Within HSE06 hybrid DFT, Ge2As2Te5 (space group P-3m1, No. 164) (at p = 1.5 GPa) is found to have a calculated band-gap energy of 0.41 eV.
ordered PtSSe0.5Te0.5 (space group Cm, No. 8) (uniaxial strain ∥ [010]: -1%) was studied in DFT (PBE), where its calculated band-gap energy equals 0.00 eV.
Within PBE+D3(BJ), Ag3SbAs2Cl2 (space group Fmm2, No. 42) (at p = 3 GPa) is found to have a calculated band-gap energy of 0.00 eV.
α-CdP2 was studied in HSE06@PBE, where its calculated band-gap energy equals 2.09 eV. Experimentally, CdP2 (P43212) has a band gap of 2.02 eV (single crystal, 293 K).
Within DFT-LDA, ordered In0.75Ga0.25Te (space group I422, No. 97) ((110) biaxial strain, ε = -1.5%) is found to have a calculated band-gap energy of 0.00 eV.
SiSe2 (space group I-42d, No. 122) (using the GeSe2 cell parameters) was studied in PBE0@PBE, where its calculated band-gap energy equals 4.11 eV. In the lab, unstrained SiSe2 (phase not stated) shows a band gap of 2.4 eV.
cubic BaTiO3 (space group Pm-3m, No. 221) was studied in revPBE, where its calculated band-gap energy equals 1.72 eV. Experiment gives it a band gap of 3.41 eV (thermal gap from high-temperature equilibrium conductivity (above 600 C), conductivity minimum vs PO2).
CaPbTe2 (space group P4/mmm, No. 123) ((001) biaxial strain, ε = +1.6%) was studied in PBE0@PBE, where its calculated band-gap energy equals 2.06 eV.
Al (space group Fm-3m, No. 225) (at p = 12 GPa) was studied in DFT (PBE), where its calculated band-gap energy equals 0.00 eV. In experiments on Al (Fm-3m) at ambient pressure, the band gap is 0 eV (a metal, no gap).
PbZnSSe (space group P-6m2) was studied in DFT-LDA, where its calculated band-gap energy equals 0.76 eV.
Within DFT-LDA, PbCdO2 (space group P4mm, No. 99) (using the PbZnO2 cell parameters) is found to have a calculated band-gap energy of 0.83 eV.
LiZnN (space group P21/c) was studied in HSE06@PBE, where its calculated band-gap energy equals 1.28 eV. Experiment gives LiZnN (F-43m) a band gap of 1.98 eV (photoacoustic spectroscopy).
Within DFT (PBE), MnLaYO4 (space group I4mm, No. 107) (using the MgLaYO4 cell parameters) is found to have a calculated band-gap energy of 0.00 eV.
Within LAK, Be3PBi (space group Pmm2, No. 25) is found to have a calculated band-gap energy of 0.00 eV.
Within GW (G₀W₀@PBE), Ga2AlPAs2 (space group P3m1, No. 156) ((0001) biaxial strain, ε = +1%) is found to have a calculated band-gap energy of 1.30 eV.
Within PBE0, In5Al2GaS8 (space group C2) (remark: doubtful: the run may have ended in a false, metastable or unconverged electronic or spin state) is found to have a calculated band-gap energy of 0.00 eV.
Hf2ZrS5Se (space group P3m1, No. 156) ((0001) biaxial strain, ε = -1.5%) was studied in DFT-LDA, where its calculated band-gap energy equals 0.18 eV.
Within HSE06 hybrid DFT, Pb2TiSnO6 (space group P4/mmm, No. 123) is found to have a calculated band-gap energy of 3.05 eV.
Within DFT (PBEsol), a 2D form of GeBi2S2Te2 (remark: doubtful: the gap is so narrow that the bands may be crossed or inverted) is found to have a calculated band-gap energy of 0.04 eV.
Within DFT (PBEsol), ordered Ga1.5Al0.5AsBi (space group Pm, No. 6) (+2% biaxial (001) strain at constant perpendicular cell length) is found to have a calculated band-gap energy of 0.00 eV.
A sheet of VReS4 (+1% biaxial strain in its plane) was studied in AM05, where its calculated band-gap energy equals 1.12 eV.
NbZrO4 (space group P-4m2, No. 115) (+1.5% biaxial (100) strain at constant perpendicular cell length) was studied in DFT (PBE), where its calculated band-gap energy equals 0.00 eV.
Within r2SCAN meta-GGA, WMo2 (space group Fmmm, No. 69) (uniaxial strain ∥ [001]: +2%) is found to have a calculated band-gap energy of 0.00 eV.
Within DFT-LDA, ordered Si0.5Ge2.5N4 (space group Cc, No. 9) is found to have a calculated band-gap energy of 2.72 eV.